First-principles data

Ba2SnZrO6 (P4/mmm) by HSE06 hybrid DFT -> theoretical direct band gap 4.337 eV [measured: BaZr0.5Sn0.5O3 (alloy, Pm-3m): band gap 4.2 eV (UV-vis diffuse reflectance at room temperature)]
Ti2HfCN2 (I4/mmm) by DFT (PBEsol) -> mean density of states in a window of roughly ±0.2 eV centred on E_F 0.377 states/eV per atom
cubic Laves phase TiCo2, -3% uniaxial strain along [001] by DFT (PBE) -> N(E_F) 1.509 states/eV per atom, energy relative to the unstrained structure 8.209 meV/atom, σ (uniaxial, tension positive) -7.142 GPa
lead metastannate (Amm2) by GW (G0W0 from PBE) -> theoretical bandgap energy 2.54 eV [measured: PbSnO3 (Fd-3m): band gap 2.8 eV (powder, UV-vis diffuse reflectance)]
Rb2LiInCl6 (P4/mmm) by HSE06@PBE -> theoretical bandgap energy 2.42 eV
hcp zinc, at 10 GPa by r2SCAN meta-GGA -> theoretical bandgap energy 0.00 eV [measured: Zn (P63/mmc) at ambient pressure: band gap 0 eV (a metal, no gap)]
Ca4ZnBi (P4mm) by PET-MAD-S 1.6 (machine-learned potential) -> single-crystal elastic constant C44 19.51 GPa, Hill-averaged Poisson ratio 0.231, polycrystalline longitudinal elastic wave velocity v_l 3.697 km s⁻¹, speed of sound (shear waves, polycrystal) 2.186 km s⁻¹, elastic-constant Debye temperature T_D 226.8 K
SnPt2S2Te3Se, sheet, -1.2% uniaxial strain along a shortest lattice vector by vdW-DF-cx (remark: doubtful) -> E_vac − E_VBM 5.42 eV
CdSeMoO6, ultrathin sheet by r²SCAN+rVV10 -> EA 5.13 eV
Ti3Ni3Al2 (Pm), +2% biaxial strain in the (001) plane, other dimensions held by DFT (PBEsol) -> mean density of states in a window of roughly ±0.2 eV centred on E_F 0.926 states/eV per atom, energy relative to the unstrained structure 10.54 meV/atom, mean in-plane stress σ_∥ (positive = tensile) 5.999 GPa
sulphur (C2/m), at 4.5 GPa by LAK (remark: doubtful: it includes the strain energy of another functional's geometry) -> ΔH relative to P3221 592.1 meV/atom
NaYAsBr (R3m), +2% biaxial strain in the (0001) plane by HSE06 hybrid DFT -> theoretical bandgap energy 2.87 eV
SrPbHf2O6 (P4/mmm), on the lattice of SrPbTi2O6 by SCAN (remark: doubtful) -> electron band mass 0.81 mₑ
KLiH2O2 (Pm), -3% biaxial strain in the (100) plane, other dimensions held by HSE06@PBE -> theoretical direct band gap 4.850 eV
Sr2Bi2O5 (P21/c), on the lattice of Ba2Bi2O5 by SCAN -> theoretical direct band gap 2.397 eV
Ti (Im-3m) by DFT-LDA -> mean density of states in a window of roughly ±0.2 eV centred on E_F 2.007 states/eV per atom, mean magnitude of the group velocity on the Fermi surface 3.256 10⁵ m/s, single-crystal elastic constant C11 112.0 GPa, single-crystal elastic constant C12 126.6 GPa, single-crystal elastic constant C44 34.83 GPa